DFT results

crystal & symmetry & system & experimental value & theory & remark & ionization potential (IP) [eV] \\
\hline
(11-20) trigonal MgCdAsCl surface & P3m1 & 4.4 Å thick layer & - & GGA-PBEsol & - & 5.46 \\
RbKCu2O4 & Amm2 & (010) surface, 11.7 Å film & - & GGA-PBEsol & - & 3.73 \\
(110) chalcopyrite LiInTe2 surface & I-42d & 9.2 Å thick layer & - & GGA-PBE & - & 5.60 \\
(110) chalcopyrite CuInSe2 surface & I-42d & 8.3 Å thick layer & CuInSe2 (I-42d): ionisation energy = 5.65 eV (single crystal, (011) face, photoelectron spectroscopy) & PBE+D3 & - & 5.02 \\
Pb4SnS3Te2 & I4mm & (010) surface, 9.3 Å film & - & GGA-PBE & - & 4.09 \\
(11-20) trigonal PbZnSSe surface & P3m1 & 7.9 Å thick layer & - & MS2 & doubtful: the cells may differ in a second way, such as a distortion that only some of them made, so their differences needn't come from the stated change & 5.48 \\
InN & F-43m & (110) surface, 16.1 Å film & - & GGA-PBE & - & 5.13 \\
(010) monoclinic Al2In2BP5 surface & Cm & 7.7 Å thick layer & - & r²SCAN & - & 5.64 \\
(11-20) trigonal Y3C2Br surface & P-3m1 & 7.2 Å thick layer & - & GGA-PBE & - & 2.57 \\
4H-SiC & P63mc & (10-10) surface, 10.7 Å film, hydrogen-capped & - & HSE06@PBE & - & 5.59 \\
(11-20) trigonal ordered PbS0.5Se0.5 surface & P3m1 & 10.1 Å thick layer & - & PBE+rVV10L & - & 4.40 \\
(100) monoclinic gallium aluminum sulfide GaAlS3 surface & C2/m & 15.1 Å thick layer & - & GGA-PBEsol & - & 6.31 \\